First-principles data

| compound | symmetry | system | method | remark | computed band gap [eV] | experiment |
|---|---|---|---|---|---|---|
| GeHfO4 (100) | Cmmm, #65 | 6.6 Å thin film | HSE06@PBE | - | 3.25 | - |
| ordered Ga0.5Al0.5As (11-20) | R3m, #160 | 6.0 Å thin film | HSE06 | - | 0.91 | - |
| ordered In0.8Al0.2As (010) | Cm, #8 | 4.3 Å thin film | HSE06 | - | 2.30 | - |
| GaInO3 | R3c, #161 | - | GW (G0W0@PBE) | - | 3.09 | GaInO3 (β-Ga2O3 type, C2/m): band gap = 3.3 eV (approximate) |
| Zn2Mg2S3Se (11-20) | P3m1, #156 | 3.9 Å thin film | r2SCAN | - | 3.60 | - |
| GeSiO4 | Pmn21 | (100) surface, 8.3 Å film | PBEsol | - | 1.17 | - |
| FeZr6Te2 | P-62m, #189 | - | LDA | - | 0.00 | - |
| SiSe2 (110) | I-42d, #122 | 6.0 Å thin film | PBE0@PBE | - | 3.50 | bulk SiSe2 (phase not stated): band gap = 2.4 eV |
| SiO2 | - | (110)-oriented film, approximately 12 Å thick, with S on the outermost O sites | HSE06@PBE | - | 4.35 | - |
| NiClI | R3m, #160 | two-dimensional structure, N = 3 layers | LDA | - | 0.00 | - |
| GaAl3P3As | Amm2, #38 | - | PBEsol0 | - | 2.55 | - |
| PbSiC2 (11-20) | R3m, #160 | 8.5 Å thin film | PBE+D3 | - | 0.00 | - |
| Zn2SnSiN4 | Pc | - | HSE06@PBE | - | 2.91 | - |
| GeSb2Se4 | R3m, #160 | two-dimensional structure, 1 ML | HSE03 | doubtful: the step to a band edge, which was taken from another method's bands, may not hold here | 0.22 | - |
| ScSbSe2Te | R3m, #160 | two-dimensional structure, 1 ML | r2SCAN+rVV10 | - | 1.50 | - |
| Bi4SSe3Te2 | C2/m, #12 | two-dimensional structure, N = 2 layers | PBE+D3(BJ) | - | 0.40 | - |
| GaInSeTe | P3m1, #156 | two-dimensional structure, 1 ML | r2SCAN | - | 2.14 | - |
| CuAu-ordered GaAs0.5P0.5 | - | - | PBE | - | 0.80 | GaAs0.5P0.5 (alloy, F-43m): band gap = 2.05 eV |
| ordered CaBr0.5Cl1.5 | Pm, #6 | - | PBEsol | - | 4.82 | - |
| 2H beta-GaSe | - | two-dimensional structure, 1 ML | HSE06@PBE | - | 2.87 | GaSe (P63/mmc): band gap = 3.0 eV (film, doped, 2 layers, 77 K, scanning tunnelling spectroscopy) |
| PtPdTe4O10 | P-1, #2 | two-dimensional structure, 1 ML | rVV10 | doubtful: the gap is so narrow that the bands may be crossed or inverted | 0.14 | - |
| AgAu | Pmmn, #59 | - | PBE | - | 0.00 | - |
| wurtzite MgO | P63mc | - | HSE06@PBE | - | 4.99 | MgO (Fm-3m): band gap = 7.8 eV |
| YTaO4 | P21 | (100) surface, 15.5 Å film | PBE | - | 3.05 | YTaO4 (P2/c): optical gap = 5.1 eV (at an unstated temperature, from absorption and luminescence, on a powder) |
| Ge2N2O (010) | Cmc21, #36 | 5.8 Å thin film | PBEsol | - | 1.53 | - |
| Sb2SeTe2 | R3m, #160 | two-dimensional structure, N = 3 layers | HSE06@PBE | - | 0.31 | bulk Sb2SeTe2 (R-3m): band gap = 0.34 eV (296 K, optical transmission) |
| GaAlSeS | - | two-dimensional structure | PBE | - | 1.92 | - |
| ordered ZnSe0.5Te0.5 (11-20) | P3m1, #156 | 4.2 Å thin film | HSE06@PBE | - | 3.51 | bulk ZnSe0.5Te0.5 (alloy, F-43m): band gap = 2.12 eV |
| Rb2Se3 | Cmc21, #36 | - | PBEsol | - | 0.63 | - |
| GaNiRuTi | P4mm, #99 | - | PBEsol | - | 0.00 | - |
| NbTiGe4 (010) | Amm2, #38 | 7.4 Å thin film | PBE | - | 0.00 | - |
| ordered Sn0.5Si0.5O2 (100) | P-421m, #113 | 9.1 Å thin film | HSE06@PBE | - | 3.57 | - |